Computed values

PBEsol run on tetragonal yttrium niobate, +1.5% strain along the [001] axis, no transverse cell relaxation (remark: without LO-TO splitting) finished: highest zone-center phonon frequency = 785 cm-1; vs experiment: unstrained YNbO4 (M fergusonite (monoclinic), C2/c): highest zone-centre phonon 832 cm⁻¹ (Raman-active modes only, Raman spectroscopy)
r2SCAN run on ZnIn₂TiO₆ (space group R3), -3% uniaxial deformation along [0001] (remark: without LO-TO splitting) finished: highest zone-center phonon frequency = 683 cm-1
PET-OMAD-S (machine-learned potential) run on Cu3Au2Sn (space group C2/m), -1% biaxial strain in the (010) plane (remark: without LO-TO splitting) finished: highest zone-center phonon frequency = 185 cm-1
PBEsol run on HgZn₅Se₆ (space group C222) (remark: without LO-TO splitting) finished: highest zone-center phonon frequency = 227 cm-1
vdW-DF2 run on NaCdIrH₆ (space group F4̄3m) (remark: without LO-TO splitting) finished: highest zone-center phonon frequency = 2031 cm-1
PBEsol run on MgTiRuIr (space group F4̄3m), biaxial ε_∥ = +1%, (111) plane (remark: without LO-TO splitting) finished: highest zone-center phonon frequency = 353 cm-1
rVV10 run on rock-salt VC (space group Fm-3m), +2.25% shear strain between [110] and [001] (remark: without LO-TO splitting) finished: highest zone-center phonon frequency = 517 cm-1
PET-OMat-S (machine-learned potential) run on BaSr3Zn2 (space group P4mm) (remark: without LO-TO splitting) finished: highest zone-center phonon frequency = 106 cm-1
r2SCAN run on AuSn₂Sb (space group R3̄m) (remark: without LO-TO splitting) finished: highest zone-center phonon frequency = 122 cm-1
r2SCAN run on Ba₂AuIn₃ (space group Cm), biaxial ε_∥ = +3%, (001) plane (remark: without LO-TO splitting) finished: highest zone-center phonon frequency = 125 cm-1
WC run on beta-mercury sulfide, biaxial ε_∥ = +3%, (001) plane (remark: doubtful: the pseudopotential, basis or grid may have caused an error; without LO-TO splitting) finished: highest zone-center phonon frequency = 213 cm-1; vs experiment: HgS (F-43m): highest zone-centre phonon 177 cm⁻¹ (film, optical spectra)
r2SCAN run on dicalcium cuprate (Ca₂CuO₃) (space group Immm), biaxial ε_∥ = -2%, (100) plane (remark: without LO-TO splitting) finished: highest zone-center phonon frequency = 735 cm-1; vs experiment: unstrained Ca2CuO3 (Immm): highest zone-centre phonon 670 cm⁻¹ (powder, FTIR transmission)
r2SCAN+rVV10 run on NbWTe₄ (space group Cm) (remark: without LO-TO splitting) finished: highest zone-center phonon frequency = 257 cm-1
r2SCAN run on ScRh₃B₂ (space group P6/mmm), in the YRh₃B₂ lattice (remark: without LO-TO splitting) finished: highest zone-center phonon frequency = 582 cm-1
PBEsol run on Ru₃Cu (space group Pmmm) (remark: without LO-TO splitting) finished: highest zone-center phonon frequency = 245 cm-1
rVV10 run on iodine trichloride (ICl₃) (space group P1̄), at 2 gigapascals (remark: without LO-TO splitting) finished: highest zone-center phonon frequency = 323 cm-1
PBEsol run on CaTe (space group P63/mmc), +0.5% uniaxial strain along [1-100] (remark: without LO-TO splitting) finished: highest zone-center phonon frequency = 251 cm-1
PBEsol run on Ga₂Al₃P₅ (space group I4̄m2) (remark: without LO-TO splitting) finished: highest zone-center phonon frequency = 472 cm-1
PBEsol run on WMo3 (space group Immm), on the lattice of TiMo3 (remark: without LO-TO splitting) finished: highest zone-center phonon frequency = 274 cm-1
PBEsol run on NaC₂O₂ (space group C2/m) (remark: without LO-TO splitting) finished: highest zone-center phonon frequency = 1825 cm-1
PBEsol run on Pb₃S₂Se (space group P4/mmm) (remark: without LO-TO splitting) finished: highest zone-center phonon frequency = 208 cm-1
HSE06 run on Ti₂ZnGe₃ (space group Amm2) (remark: without LO-TO splitting) finished: highest zone-center phonon frequency = 318 cm-1
PBEsol run on Ti₃ZrRu₄ (space group Pmmm) (remark: without LO-TO splitting) finished: highest zone-center phonon frequency = 287 cm-1
PBEsol run on Rh3Cu6InSn2 (space group C2/m), +1.5% shear strain between [010] and [100] (remark: without LO-TO splitting) finished: highest zone-center phonon frequency = 238 cm-1